Calculated properties

LDA gives Ti2Ni3CuGa2 (P3m1) a density of states N(E) averaged over approximately EF ± 0.4 eV of 0.600 states/eV per atom.
rSCAN predicts that HfSc2Cu (P4/mmm) has a density of states N(E) averaged over approximately EF ± 0.4 eV of 1.083 states/eV per atom.
PBEsol gives Ni2Pd2GeSi (P4/mmm) (2 + 2 superlattice) a formation enthalpy of -0.42 eV per atom.
r2SCAN+rVV10 predicts that Pd2Te (P6_3/mmc) has a formation enthalpy of -0.25 eV per atom.
MACE-MPA-0 (machine-learned potential) predicts that NpAl2 (P6/mmm) has an elastic constant C44 of 68.30 GPa, a Γ-point frequency of the computational cell's topmost phonon branch of 261.5 cm^-1, a ν (Hill average) of 0.171, a polycrystalline longitudinal sound velocity of 3.597 km/s, a S-wave velocity of the polycrystalline material of 2.266 km/s and a θD^el of 280.2 K.
r2SCAN predicts that LaAlSe2 (Pm) has a formation enthalpy of -1.58 eV per atom.
PET-OMat-S (machine-learned potential) gives A15 W3Si (Pm-3n) a cell volume per atom of 15.1 Å^3/atom.
r2SCAN predicts that HfZrN (P2/m) has a unit-cell parameter a of 5.212 Å, a b-axis length of 3.257 Å, a unit-cell edge length c of 5.634 Å, a D_calc of 9.852 g/cm³, an average nearest-neighbor distance ⟨dNN⟩ of 2.258 Å and a ∠(a, c) of the conventional cell of 90.10 °.
Experimentally, Ni3Sn (P63/mmc) has a band gap of 0 eV (a metal, no gap). PBEsol predicts that Ni3Sn (Pmmn) has a computed energy band gap of 0.00 eV.
PBEsol predicts that W6SnPb (Pm-3) (superlattice period 1 + 1) has a cell volume per atom of 16.7 Å^3/atom.
LDA gives vanadium ditelluride (VTe2) (P-3m1) (remark: doubtful) a formation enthalpy of -0.33 eV per atom.
LDA gives Ni4Si (Cmmm) a density of states N(E) averaged over approximately EF ± 0.4 eV of 1.098 states/eV per atom.
PET-MAD-S 1.6 (machine-learned potential) predicts that CdPbAs2 (I-42d) has a cell volume per atom of 29.9 Å^3/atom.
r2SCAN predicts that W2B3 (Cmcm) has a cell volume per atom of 9.4 Å^3/atom.
LDA predicts that CdZn2Sb2 (P-3m1) has a density of states N(E) averaged over approximately EF ± 0.4 eV of 0.303 states/eV per atom.
PBEsol gives CoCu2Ni2 (I4mm) a density of states N(E) averaged over approximately EF ± 0.4 eV of 1.104 states/eV per atom, a spin polarisation near the Fermi level of -39.86 % and a maximum local spin moment of 1.686 μ_B.
LDA gives Ca2Pb2AsP (P4mm) a θD^el of 228.2 K.
PET-OMAD-S (machine-learned potential) predicts that Nb3V3Ru2 (Amm2) (1 + 1 superlattice) has a formation enthalpy of -0.16 eV per atom.
HSE06 gives K2ScInO4 (P-6m2) (superlattice period 2 + 2) a D_calc of 4.431 g/cm³, an average nearest-neighbor distance ⟨dNN⟩ of 2.318 Å, a unit-cell parameter a of 3.263 Å, a unit-cell edge length c of 24.54 Å, an average distance from In to its 6 nearest neighbors of 2.206 Å and an average distance from Sc to its 6 nearest neighbors of 2.168 Å.
MACE-MPA-0 (machine-learned potential) gives CrMoB3 (C2/m) (2 + 2 superlattice) a cell volume per atom of 8.7 Å^3/atom.
r2SCAN predicts that Ca2MgBeSb2H2 (P3m1) (superlattice period 3 + 3) has a cell volume per atom of 20.0 Å^3/atom.
HSE06 predicts that TiGaRuIr (R-3m) (4 + 4 superlattice) (remark: doubtful: it includes the strain energy of another functional's geometry) has a formation enthalpy of -0.90 eV per atom.
OFR2 gives RbTlF2 (Pmmn) (superlattice period 2 + 2) (remark: doubtful: it includes the strain energy of another functional's geometry) a formation enthalpy of -2.13 eV per atom.
SevenNet-l3i5 (machine-learned potential) gives Ti2Pt2CuPdAu2 (P-4m2) (superlattice period 1 + 1) a formation enthalpy of -0.57 eV per atom.
MS2 gives a sheet of GeSb2Se4 (two layers, turned 180°, Se over Ge) a computed energy band gap of 0.00 eV.
LDA predicts that NbIr3 (P6_3/mmc) has a density of states N(E) averaged over approximately EF ± 0.4 eV of 0.433 states/eV per atom.
LDA predicts that a two-dimensional crystal of WSTe (double layer, interlayer rotation 180°, S at the W top site) (remark: doubtful) has a work function Φ of 3.13 eV.
r2SCAN gives CrFeNi8 (P4/n) (superlattice period 2 + 2) a formation enthalpy of 0.01 eV per atom.
WC gives Zr2Ti2Mn3Rh (P4/mmm) (superlattice period 4 + 4) (remark: doubtful: the result may owe much to the strain of another method's geometry) a magnetic moment of 0.47 μB/atom.
EAM (force field) predicts that Ti2W2Co2CuAg (Pm) (superlattice period 1 + 1) (remark: doubtful: it relaxed to a cell whose proportions differ from the given one's by over 8%) has a GH of 50.69 GPa, an E_Hill of 137.1 GPa, a Γ-point frequency of the computational cell's topmost phonon branch of 308.5 cm^-1, a ν (Hill average) of 0.352, a polycrystalline longitudinal sound velocity of 4.636 km/s and a S-wave velocity of the polycrystalline material of 2.216 km/s.
LDA gives Fe6SiGe (Pm-3) (superlattice period 1 + 1) a density of states N(E) averaged over approximately EF ± 0.4 eV of 0.926 states/eV per atom, a spin polarisation near the Fermi level of 6.12 %, a GH of 99.13 GPa, an E_Hill of 257.9 GPa, a Γ-point frequency of the computational cell's topmost phonon branch of 401.6 cm^-1 and a maximum local spin moment of 1.912 μ_B.
PBEsol predicts that MgZn3Hg2TeSSe4 (Cm) (superlattice period 1 + 1) (remark: doubtful: the gap is so narrow that the bands may be inverted) has a conduction-band effective mass of 0.05 m₀.